According to DFT (PBE), cubic ordered Zn0.75Hg0.25S [P-43m] has a volume of 22 Å³/atom. At the DFT-LDA level, tetragonal TaZr2C3 [I4/mmm] shows a volume of 12 Å³/atom. At the DFT (r2SCAN) level, trigonal ordered AlP0.5As0.5 [P3m1] (+2.4% biaxial strain in the (11-20) plane) shows a volume of 22 Å³/atom. According to DFT-LDA, trigonal ordered Cd0.5Zn0.5S0.5Se0.5 [P3m1] has a volume of 23 Å³/atom. According to PET-MAD-S 1.6 (machine-learned potential), MoSi2-type Hf2Cu [I4/mmm] has a volume of 18 Å³/atom. Experiment gives it a volume of 18.64 Å³/atom (diffraction). According to PW91, rock-salt scandium monosulfide [Fm-3m] has a volume of 18 Å³/atom. In the lab, ScS (Fm-3m) shows a volume of 17.23 Å³/atom (diffraction). According to vdW-DF-cx, L12 TiPd3 [Pm-3m] (+1.6% uniaxial strain along [001]) has a volume of 15 Å³/atom. Measurements on unstrained TiPd3 (Pm-3m) find a volume of 13.94 Å³/atom (diffraction). According to DFT (PBEsol), bcc barium (at 3 GPa) has a volume of 46 Å³/atom. As measured, Ba (Im-3m) at ambient pressure has a volume of 63.44 Å³/atom (300 K, diffraction). According to DFT (r2SCAN), tetragonal Al3Cu [I4/mmm] has a volume of 15 Å³/atom. At the WC level, fluorite-type Ga2Au (-2.4% uniaxial strain along [001]) shows a volume of 19 Å³/atom. Experiment gives unstrained Ga2Au (Fm-3m) a volume of 18.57 Å³/atom (diffraction). At the SevenNet-0 (machine-learned potential) level, zinc-blende ZnSe [F-43m] (-1.6% biaxial strain in the (001) plane) shows a volume of 23 Å³/atom. When unstrained ZnSe (F-43m) is measured, the volume is 22.55 Å³/atom (diffraction). According to DFT (PBEsol), c-boron arsenide has a volume of 14 Å³/atom. Experiment gives BAs (F-43m) a volume of 13.63 Å³/atom (diffraction). According to non-SCC DFTB (tight binding), cubic boron nitride [F-43m] (-2% biaxial strain in the (001) plane) has a volume of 6 Å³/atom. As measured, unstrained BN (F-43m) has a volume of 5.91 Å³/atom (diffraction). At the DFT (PBE) level, rock-salt lithium bromide shows a volume of 21 Å³/atom. In experiments on it, the volume is 20.81 Å³/atom (diffraction). According to DFT (PBEsol), L21 AlCu2Ti (at 4 GPa) has a volume of 13 Å³/atom. Experimentally, AlCu2Ti (Fm-3m) at ambient pressure has a volume of 13.66 Å³/atom (diffraction). At the PET-OMat-S+D3(BJ) (machine-learned potential) level, tetragonal Al3P2Sb [I-4m2] (-0.8% biaxial strain in the (001) plane) shows a volume of 23 Å³/atom. At the DFT (PBEsol) level, omeiite (OsAs2) [Pnnm] shows a volume of 17 Å³/atom. Experimentally, OsAs2 (Pnnm) has a volume of 16.82 Å³/atom (diffraction). At the DFT (PBEsol) level, B2 ZnAu (-0.5% uniaxial strain along [111]) shows a volume of 15 Å³/atom. In experiments on unstrained ZnAu (Pm-3m), the volume is 15.58 Å³/atom (diffraction). At the PET-OMat-S (machine-learned potential) level, infinite-layer CuCaO2 (+2% biaxial strain in the (100) plane) shows a volume of 12 Å³/atom. According to TPSS, antiperovskite InNi3N has a volume of 11 Å³/atom. At the RPBE level, rock-salt zirconium nitride [Fm-3m] (at 10 GPa) shows a volume of 12 Å³/atom. When ZrN (Fm-3m) at ambient pressure is measured, the volume is 11.99 Å³/atom (diffraction). According to DFT (PBEsol), trigonal Al2GaN3 [P3m1] (-3% biaxial strain in the (0001) plane) has a volume of 10 Å³/atom. According to PET-OMAD-S (machine-learned potential), cubic In3BP4 [P-43m] has a volume of 21 Å³/atom. At the DFT-LDA level, tetragonal ordered Ta0.5Nb0.5Ru [P4/mmm] shows a volume of 15 Å³/atom.